Simulation summary

When Sn2Co3Ti2 [R3m] is calculated with DFT-r2SCAN (remark: doubtful: the cells may be in different spin or electronic states, so their differences needn't come from the stated change), the N(E) within ~0.4 eV of E_F is 0.411 states/eV per atom, the spin polarisation of the electronic states near the Fermi level is 51.42 % and the maximum site-projected spin moment is 1.217 Bohr magnetons.

We ran DFT-HSE06 on a neutral Ru vacancy (14-fold site) in VRu3Si2 [P4/mmm] (24-atom cell) and found that its N(E) within ~0.4 eV of E_F is 0.269 states/eV per atom, its spin polarisation of the electronic states near the Fermi level is 23.15 %, its total spin magnetic moment of the cell is 3.699 Bohr magnetons and its maximum site-projected spin moment is 1.112 Bohr magnetons.

When WC-type niobium mononitride is calculated with DFT (LDA), the N(E) within ~0.4 eV of E_F is 0.158 states/eV per atom.

We ran OFR2 on Al substituting for In in Ag5InSn [C2/c] (1 in 4) and found that its N(E) within ~0.4 eV of E_F is 0.263 states/eV per atom.

In experiments on V2MgO4 (I41/amd), the ordered moment is 0.7 μB (for V, neutron diffraction). When V2MgO4 [I41/amd] is calculated with DFT (LDA) (remark: not the ground state), the N(E) within ~0.4 eV of E_F is 0.691 states/eV per atom, the spin polarisation of the electronic states near the Fermi level is 70.70 % and the maximum site-projected spin moment is 1.681 Bohr magnetons.

When a neutral Ag vacancy (site 2 of 4) in Sr3MgAg8 [Cm] (36-atom cell) is calculated with r²SCAN+D3(BJ), the N(E) within ~0.4 eV of E_F is 0.467 states/eV per atom.

We ran DFT (LDA) on P substituting for N (site 2 of 5) in Hf4Ti3C2N5 [R3m] (20% P) and found that its N(E) within ~0.4 eV of E_F is 0.330 states/eV per atom.

When a substitutional Pd impurity at the Ir site (4-fold site) in Ir5MnMg2B2 [P4/mbm] (1 in 20) is calculated with r²SCAN+rVV10 (remark: not the ground state), the N(E) within ~0.4 eV of E_F is 0.356 states/eV per atom, the spin polarisation of the electronic states near the Fermi level is 22.67 %, the total spin magnetic moment of the cell is 14.08 Bohr magnetons and the maximum site-projected spin moment is 3.568 Bohr magnetons.

When a neutral Ni vacancy in Sc2IrNi3 [R-3m] (24-atom cell) is calculated with DFT-HSE06, the N(E) within ~0.4 eV of E_F is 0.589 states/eV per atom.

We ran HSE12s on Mo3Zn [Pm-3n] and found that its N(E) within ~0.4 eV of E_F is 0.542 states/eV per atom.

We ran AM05 on Sb substituting for Si in SrNiSi2 [R-3m] (1 in 16) and found that its N(E) within ~0.4 eV of E_F is 0.345 states/eV per atom.

When a substitutional Re impurity at the Ag site in Ag3Pt [Pm-3m] (1 in 24) is calculated with DFT-PBEsol, the N(E) within ~0.4 eV of E_F is 0.393 states/eV per atom.

When Si substituting for Ga (3-fold site) in SrGa6 [P4/mmm] (1 in 24) is calculated with DFT-HSE06, the N(E) within ~0.4 eV of E_F is 0.243 states/eV per atom.

We ran DFT-PBEsol on CaNiRuGe2 [I-4m2] and found that its N(E) within ~0.4 eV of E_F is 0.442 states/eV per atom.

When a substitutional Au impurity at the Rh site (site 2 of 3) in NiRh4La2As3 [C222] (1 in 12) is calculated with BEEF-vdW, the N(E) within ~0.4 eV of E_F is 0.810 states/eV per atom, the spin polarisation of the electronic states near the Fermi level is -8.01 %, the total spin magnetic moment of the cell is 1.743 Bohr magnetons and the maximum site-projected spin moment is 0.380 Bohr magnetons.

We ran DFT-PBEsol on In substituting for Ga in HfPtGa [P-62c] (1 in 12) and found that its N(E) within ~0.4 eV of E_F is 0.349 states/eV per atom.